Simulation summary

Cd3Hg3Se5Te (space group P3m1), neutral V_{Se} center (site 5 of 5), 36-site supercell by GGA-PBEsol => mean outward relaxation of the nearest neighbours around the defect -0.042 Å, displacement d_max of the most displaced host atom 1.461 Å
Sn2SiGe3 (space group Cm) by GGA-PBEsol => volume 25.9 Å3/atom
ordered Ge0.4Si0.6O2 (space group C2), Al_{Ge} center, 1 in every 4 substituted by LDA (remark: doubtful) => total magnetization of the cell 0.000 Bohr magnetons, maximum site-projected spin moment 0.000 Bohr magnetons
(10-10) wurtzite aluminum phosphide surface (space group P6_3mc), 6.7 Å slab by LAK => electron affinity (EA) 3.74 eV
(0001) intermetallic Pt2Sn3 surface (space group P6_3/mmc), 13.0 Å slab by PW91 (remark: doubtful: it includes the strain energy of another functional's geometry) => surface energy 0.62 J/m²
(111) fcc palladium surface, 13.4 Å slab by PW91 => workfunction 5.35 eV; vs experiment: work function = 5.55 eV ((111) face)
(11-20) ordered Mg0.5Zn0.5O surface (space group P3m1), 6.6 Å slab by PBE+D3(BJ) => electron affinity (EA) 3.58 eV
indium gallium aluminum nitride (InGa6AlN8) (space group Pm), neutral V_{N} center (site 8 of 8), 32-site supercell by GGA-PBEsol => mean outward relaxation of the nearest neighbours around the defect -0.026 Å, displacement d_max of the most displaced host atom 0.119 Å